Computed values

Crystal	Space group	System	Functional	Mean atomic volume [Å^3/atom]	expt.
NbOCl3	P42/mnm	-1.2% biaxial strain in the (001) plane	r2SCAN+D3(BJ)	22.1	unstrained NbOCl3 (P42/mnm): volume = 23.40 Å³/atom (diffraction)